First-principles data

titanium vanadium molybdenum oxide TiV₂MoO₁₀ (space group P4) by LDA => calculated largest gap near E_F 1.213 eV, calculated ε(lowest unoccupied) − ε(highest occupied) 1.213 eV
monoclinic ZrO2 (space group P21/c), Ag substituting for Zr, 1 in 8 by HSE06 => calculated largest gap near E_F 3.128 eV, calculated ε(lowest unoccupied) − ε(highest occupied) 1.658 eV, net spin magnetization integrated over the cell 1 Bohr magnetons, maximum local spin moment 0.319 Bohr magnetons; vs experimental value: undoped ZrO2 (P21/c): band gap 5.5 eV
sodium lithium iodide Na₃LiI₄ (space group Cmmm) by HSE06 => calculated largest gap near E_F 4.739 eV, calculated ε(lowest unoccupied) − ε(highest occupied) 4.739 eV
SbPbF₇ (space group P-1) by HSE06 => calculated largest gap near E_F 5.515 eV, calculated ε(lowest unoccupied) − ε(highest occupied) 5.515 eV